Calculated properties

The (010) surface of Ge2BiSbTe5 in Cm (12.1 Å film) was studied in r²SCAN, where its calculated energy gap equals 0.74 eV.
the (010) Cd2Hg3Se2Te3 surface in Cm, No. 8 (film thickness 9.2 Å) was studied in r²SCAN+rVV10, where its calculated energy gap equals 1.16 eV.
Within GGA-PBEsol, In5As4Sb in I-4m2 is found to have a calculated energy gap of 0.00 eV.
BiSbSeTe2 in R3m was studied in DFT-LDA (remark: doubtful: the gap is so narrow that the bands may be crossed or inverted), where its calculated energy gap equals 0.14 eV.
Within HSE03, the (110) CsRbFCl surface in P4mm, No. 99 (film thickness 9.5 Å) is found to have a calculated energy gap of 5.61 eV.
Within GGA-PBE, zeta-Fe2N-type CV2 is found to have a calculated energy gap of 0.00 eV. Experimentally, VC0.5 (alloy, orthorhombic, Pbcn) has a band gap of 0 eV (a metal, no gap).
Within DFT-LDA, the (10-10) hexagonal nickel(II) selenide surface (film thickness 12.5 Å) is found to have a calculated energy gap of 0.00 eV.
The (110) surface of B2 ScRh in Pm-3m (6.8 Å film) was studied in HSE, where its calculated energy gap equals 0.00 eV. Measurements on bulk ScRh (CsCl type, Pm-3m) find a band gap of 0 eV (a metal, no gap).
The (11-20) surface of In3Al2P2As3 in R3m (4.1 Å film) was studied in HSE, where its calculated energy gap equals 2.53 eV.
A two-dimensional crystal of SnGeSe2 in P21/m, No. 11 (1 ML) was studied in DFT-LDA, where its calculated energy gap equals 0.72 eV.
InGaP2N4O2 in P1, No. 1 was studied in WC, where its calculated energy gap equals 3.08 eV.
beta-Ge3N4 in P63/m was studied in GGA-PBE, where its calculated energy gap equals 2.17 eV.
Within DFT-LDA, Mn2ZnS3 in Immm, No. 71 (remark: not the ground state) is found to have a calculated energy gap of 0.00 eV.
Within GGA-PBEsol, the (010) face of lautite (CuAsS) in Pnma, No. 62 (film thickness 3.8 Å) (remark: doubtful: the gap is so narrow that the bands may be crossed or inverted) is found to have a calculated energy gap of 0.05 eV.
Within HSE03, a sheet of Bi2S3 in R-3m (1 layer) is found to have a calculated energy gap of 1.59 eV. In experiments on bulk Bi2S3 (Pnma), the band gap is 1.3 eV (direct).
Within HSE, InGaS3 in C2/m, No. 12 is found to have a calculated energy gap of 1.87 eV. Experimentally, InGaS3 (P61) has a band gap of 2.73 eV (imaging spectroscopic ellipsometry).